DFT results

Formula & Symmetry & System & Method & Theoretical band-gap energy [eV] & measured \\
\hline
CdMg$_2$Te$_4$Zn & Cm & - & HSE & 2.32 & - \\
AlB$_3$GaN$_5$ & R3m & - & DD-r2SCANH+SOC & 4.44 & - \\
GeSb$_2$Se$_4$ & R$\bar{3}$m & ε_[0001] = -2.25%, uniaxial & HSE & 0.27 & - \\
tetragonal MgAg$_2$SiTe$_4$ & I-42m & - & HSE & 1.40 & - \\
AuInTe$_4$ & C2/m & -1.5% (001) biaxial strain & optB86b-vdW & 0.00 & - \\
BeCdHgTe$_3$ & P3m1 & - & HSE03 & 1.17 & - \\
rock salt magnesium selenide & Fm$\bar{3}$m & ε_[001] = -1.2%, uniaxial & r²SCAN & 2.39 & unstrained MgSe (zinc blende, F-43m): band gap 4.05 eV (300 K) \\
β-tungsten monoboride & - & ε_[001] = +1%, uniaxial & optB88-vdW & 0.00 & unstrained WB (Cmcm): band gap 0 eV (a metal, no gap) \\
NO$_2$ScTi & I2$_1$2$_1$2$_1$ & - & HSE & 2.54 & - \\
Al$_4$AsP$_2$Sb & Amm2 & +0.75% (001) biaxial strain & HSE & 1.17 & - \\
Ag$_2$Fr$_2$Te$_4$Ti & C222 & - & DD-RSH-CAM & 2.22 & - \\
CsRbTeZn & I$\bar{4}$m2 & - & DD-r2SCANH & 2.87 & - \\
AlInN$_4$Sc$_2$ & Cmmm & - & rev-vdW-DF2 & 0.90 & - \\
AuBiMg & F$\bar{4}$3m & under 3 GPa & rSCAN & 0.00 & - \\
Mo$_3$S$_3$Se$_2$Te & Cm & - & HSE06+D3(BJ) & 1.11 & - \\
Ba$_2$O$_5$RbTa & Immm & ε$_{biax}$ = +1.6% in the (010) plane, all other strains zero & GW (G0W0@HSE06) & 4.89 & - \\
ilmenite-type sodium manganese trichloride & - & +3% (11$\bar{2}$0) biaxial strain & revM11 & 10.18 & - \\
ordered Hf$_{0.5}$Zr$_{0.5}$O$_2$ & Pmmn & SL with (m, n) = (2, 2) & rMS-RPBEl & 4.55 & - \\
BaSrF2 & R-3m & +3% biaxial strain in the (0001) plane, other dimensions held & optB86b-vdW & 0.00 & - \\
chalcopyrite AGS & - & - & HSE & 2.27 & band gap 2.7 eV (300 K, thermal gap) \\
Cu4SSeTe2 & P3m1 & +1% biaxial strain in the (10-10) plane & HISS+SOC & 0.00 & - \\
MgNY$_3$ & Pm$\bar{3}$m & - & SCAN+rVV10 & 0.00 & - \\
NOP & Cc & - & PBEsol+D3(BJ) & 4.76 & - \\
Ga$_3$Y$_4$Zn & Imm2 & - & DFT-LDA & 0.00 & - \\